Simulation summary

BaNiGe (space group Pnma), (010) slab, film thickness 4.2 Å
functional: DFT-PBEsol
remark: doubtful: the gap is so narrow that the bands may be crossed or inverted
computed lowest direct bandgap: 0.087 eV

ordered W₀.₂Mo₀.₈N (space group P6̄m2)
functional: DFT-r2SCAN
unit-cell parameter a: 2.858 Å
c: 14.29 Å

SrNi₄O₈ (space group R3̄m), Mg_Ni (site 1 of 2), 25% Mg-doped
functional: PBEsol+DMFT
largest local d moment surviving at long times in the paramagnet: 0.000 μB
maximum instantaneous local moment of a d shell: 1.186 μB

MgZnGa (space group C2/m), (110) slab, film thickness 11.1 Å
functional: DFT-HSE06
remark: doubtful
E_vac − EF: 4.3 eV

Rb2NaMnH6 (space group P-3m1)
functional: MACE-MPA-0+D3(BJ) (machine-learned potential)
heat of formation: -0.2 eV atom⁻¹

Ba₂Pd₃AgSb₄ (space group P4̄m2)
functional: r2SCAN+SOC
density of electronic states g(E) within roughly 0.4 eV on either side of the Fermi level: 0.436 states/eV per atom

Hf₂Ti₆C₅ (space group Cm), V_C× (site 1 of 4), 26-atom cell, chemical potentials of the pure elements
functional: DFT-PBEsol
E_form: 3.0 eV

SrBi₂O₄ (space group C2/m), Zr_Bi (site 2 of 2), 1 of 8 replaced
functional: r2SCAN+D3(BJ)
net spin magnetic moment per cell: 1 μB

Ba₂CuGe₂O₇ (space group P4̄2₁m), (100) slab, film thickness 4.2 Å
functional: DFT-HSE06
average nearest-neighbor distance: 1.910 Å
distance between the top and bottom atomic planes of the slab: 2.657 Å
shortest interatomic distance: 1.723 Å

Cd2HgSeTe2 (space group Cm), (010) surface, 9.0 Å film
functional: DFT-r2SCAN
ionisation energy: 5.5 eV

Pb₂SnHgTe₄ (space group P2/m)
functional: vdW-DF2
density of electronic states g(E) within roughly 0.4 eV on either side of the Fermi level: 0.272 states/eV per atom

SnGeSSe (space group Pmmn), (100) slab, film thickness 9.9 Å
functional: DFT-r2SCAN
remark: doubtful: it includes the strain energy of another functional's geometry
γ_surf: 0.3 J/m²

IrCoGe₄ (space group P4/mmm)
functional: OFR2
remark: doubtful: it includes the strain energy of another functional's geometry
heat of formation: -0.2 eV atom⁻¹

chalcopyrite magnesium silicon diphosphide, Ni_Mg, 1 of 8 replaced
functional: DFT-r2SCAN
remark: doubtful
computed maximum bandgap in the neighbourhood of the Fermi energy: 0.703 eV
experimental value: undoped MgSiP2 (chalcopyrite, I-42d): band gap 2.34 eV (UV-vis-NIR transmittance)

La3IrAu (space group Cmcm)
functional: DFT-PBEsol
density of electronic states g(E) within roughly 0.2 eV on either side of the Fermi level: 0.854 states/eV per atom

Ti₆Ni₃AgAl₂ (space group I4mm)
functional: HSEsol
remark: doubtful: it includes the strain energy of another functional's geometry
mixing energy relative to Ti₃Ni₂Al and Ti₃Ag₂Al in the P4/mmm structure: 62.57 meV per atom